First-principles data

tetragonal B2AsP [No. 115] | hybrid DFT (HSE06) | cell volume per atom: 12.5 Å³/atom
orthorhombic ordered Sn2.5Si1.5Pb [No. 44], -0.5% biaxial strain in the (001) plane | DFT (r2SCAN) | cell volume per atom: 31.1 Å³/atom
monoclinic La4CoAg2 [No. 12], at 6 GPa | r2SCAN+SOC | cell volume per atom: 24.3 Å³/atom
C4H9N5 [C2/c] | PET-MAD-S 1.6+D3(BJ) (machine-learned potential) | cell volume per atom: 8.6 Å³/atom [experimental value: volume 8.69 Å³/atom (150 K, diffraction)]
trigonal Rb2NaTa3O9 [No. 164] | DFT (PBEsol) | cell volume per atom: 12.8 Å³/atom
rock salt vanadium(III) nitride [No. 225], at 16 GPa | DFT (LDA) | cell volume per atom: 7.9 Å³/atom [experimental value: VN (Fm-3m) at ambient pressure: volume 8.77 Å³/atom (diffraction)]
orthorhombic TiMo6 [No. 69] | PET-OMAD-S (machine-learned potential) | cell volume per atom: 15.3 Å³/atom
monoclinic C6H2Cl2O4 [No. 14], -1% biaxial strain in the (001) plane | HSE06+D3 | cell volume per atom: 12.6 Å³/atom [experimental value: unstrained C6H2Cl2O4 (P21/c): volume 12.31 Å³/atom (100 K, diffraction)]
tetragonal Sr2SiO4 (distrontium silicate) [No. 139] | DFT (PBEsol) | cell volume per atom: 11.9 Å³/atom
AgInSn [C2/m], +2% uniaxial strain along [001] | DFT (PBEsol) | cell volume per atom: 24.2 Å³/atom
trigonal Pb4Si7C [No. 156] | hybrid DFT (HSE06) | cell volume per atom: 24.4 Å³/atom
tetragonal Cu2TlAlSe4 [No. 121] | DFT (PBEsol) | cell volume per atom: 23.2 Å³/atom
cubic NbV4Co [No. 216] | DFT (PBEsol) | cell volume per atom: 13.6 Å³/atom
tetragonal Fe2NiAl3 [No. 123] | TM | cell volume per atom: 11.5 Å³/atom
tetragonal Na2BaSiSe4 [No. 121] | PET-OMat-S (machine-learned potential) | cell volume per atom: 29.0 Å³/atom
hexagonal tricobalt nitride, +1.6% biaxial strain in the (10-10) plane | DFT (r2SCAN) (remark: doubtful) | cell volume per atom: 9.7 Å³/atom
rhombohedral InGaZnO4 (indium gallium zinc oxide) [No. 160], -3% biaxial strain in the (11-20) plane | DFT (r2SCAN) | cell volume per atom: 11.4 Å³/atom
ilmenite zinc tin trioxide | WC | cell volume per atom: 11.6 Å³/atom
orthorhombic HfZr2CoNi2Al3 [No. 38], +1% biaxial strain in the (001) plane | hybrid DFT (HSE06) | cell volume per atom: 15.7 Å³/atom
orthorhombic Zr4As3O [No. 65] | SevenNet-l3i5 (machine-learned potential) | cell volume per atom: 18.9 Å³/atom
CdGaAlSe3Te [P1] | MS0 | cell volume per atom: 28.1 Å³/atom
rhombohedral PtNi3S6 [No. 146] | PET-OMat-S (machine-learned potential) | cell volume per atom: 15.7 Å³/atom
rhombohedral HfV3O6 [No. 148], -1.6% biaxial strain in the (0001) plane | PET-MAD-S 1.6 (machine-learned potential) | cell volume per atom: 11.8 Å³/atom
hexagonal Fe6In2SnSb [No. 187] | SevenNet-0 (machine-learned potential) | cell volume per atom: 16.8 Å³/atom